Crystal & Symmetry & Case & Functional & Remark & Result & experiment \\
\hline
wüstite (iron(II) oxide) & - & - & DFT-PBEsol & - & bulk modulus 211 GPa & bulk modulus 153 GPa (NaCl type) \\
L12 MgAg$_{3}$ & - & - & WC & doubtful & mean Fermi velocity 12.06 10⁵ m/s & - \\
GeCO$_{4}$ & F$\bar{4}$3m, cubic & - & PBE+U & - & shear modulus (Hill average) 15.81 GPa; Young's modulus (Hill average) 45.81 GPa; elastic constant C11 168.6 GPa; elastic constant C12 140.1 GPa; elastic constant C44 16.94 GPa; Poisson's ratio (Hill average) 0.449 & - \\
Zr2Ga3Al3 & I-4m2 & +0.8% biaxial strain in the (001) plane & DFT-PBE & - & density of states within about 0.2 eV of the Fermi level 0.266 states/eV per atom & - \\
Mo2V2S7Se & Pm & - & r²SCAN+rVV10 & doubtful: it includes the strain energy of another functional's geometry & formation energy -1.03 eV/atom & - \\
FeIrMn$_{6}$N$_{2}$ & Fm$\bar{3}$m, cubic & -2.4% biaxial strain in the (001) plane & PET-OMat-S (machine-learned potential) & - & volume 10.6 Å³/atom & - \\
In3BP4 & P-43m & - & PET-OMat-S (machine-learned potential) & - & bulk modulus 74 GPa & - \\
ordered KTa$_{0.5}$Nb$_{0.5}$O$_{3}$ & R3m, rhombohedral & - & DFT-PBE & - & volume 13.2 Å³/atom & - \\
NbZrO$_{4}$ & P2$_{1}$, monoclinic & - & SevenNet-0 (machine-learned potential) & - & formation energy -2.88 eV/atom & - \\
WMoN2 & P-3m1 & - & DFT-PBEsol & without LO-TO splitting & highest zone-center phonon 635 cm-1 & - \\
W$_{2}$Ti & Cmmm, orthorhombic & -0.75% biaxial strain in the (001) plane & DFT-PBE & - & volume 16.0 Å³/atom & - \\
LiPtSi & F$\bar{4}$3m, cubic & +1% biaxial strain in the (001) plane & AM05 & without LO-TO splitting & highest zone-center phonon 437 cm-1 & - \\
YInGa4Al2N8 & Pm & - & DFT-PBEsol & - & volume 12.4 Å³/atom & - \\
Cd$_{2}$AgCCl & Imma, orthorhombic & Cm order & r²SCAN+D3(BJ)-ATM & - & energy relative to the P4mm order -11.09 meV/atom & - \\
double perovskite Ba2FeMoO6 & Fm-3m & - & PBE+U & - & largest spin moment on one atom 4.160 μB & ordered moment 4.1 μB (for Fe, 10 K, neutron powder diffraction) \\
NbN (niobium nitride) & Fm$\bar{3}$m, cubic & at 1.5 GPa & WC & - & computed band gap 0.00 eV & NbN (Fm-3m) at ambient pressure: band gap 0 eV (a metal, no gap) \\